DFT results

| Formula | Space group | observed | Method | Result |
|---|---|---|---|---|
| Sr₃Ga₂O₆ | I4/mmm | - | HSEsol | computed Eg^dir 3.66 eV; crystal density 5.70 g/cm3; signed distance to the hull of all other phases (positive above) 13 meV/atom |
| TaRhSi | Pnma | volume 14.51 Å³/atom (diffraction) | r2SCAN | mean atomic volume 14 Å^3/atom |